DFT (PBEsol) gives orthorhombic MnOsCoNi5 in No. 25 a density of 11.22 g/cm³, a mean distance to the nearest neighbour of 2.473 Å, a lattice constant a of 3.521 Å, a lattice constant b of 3.569 Å, a lattice constant c of 7.040 Å and a mean distance from the Os site to its 12 nearest neighbours of 2.496 Å. DFT (PBEsol) predicts that aluminum nitride (AlN) (ε_biax = +2.4% in the (0001) plane) has a lattice constant a of 3.189 Å, a lattice constant c of 4.905 Å, a density of 3.152 g/cm³, a mean distance to the nearest neighbour of 1.910 Å, a shortest distance from Al to its first shell of neighbours of 1.910 Å and a longest distance from Al to its first shell of neighbours of 1.919 Å. Experiment gives unstrained AlN (wurtzite, P63mc) a = 3.112 Å and a density of 3.3 g/cm³ (298 K). DFT (PBE) predicts that Nb4C2PS in P-6m2 (+1.2% biaxial strain in the (0001) plane) has a lattice constant a of 3.342 Å, a lattice constant c of 11.51 Å, a density of 6.841 g/cm³, a mean distance to the nearest neighbour of 2.321 Å, a shortest distance from S to its first shell of neighbours of 2.635 Å and a longest distance from S to its first shell of neighbours of 2.635 Å. DFT (LDA) predicts that vacancy-ordered double perovskite cesium hexachloroplatinate in No. 225 has a theoretical smallest direct gap of 1.727 eV. In experiments on it, the optical gap is 2.16 eV (powder).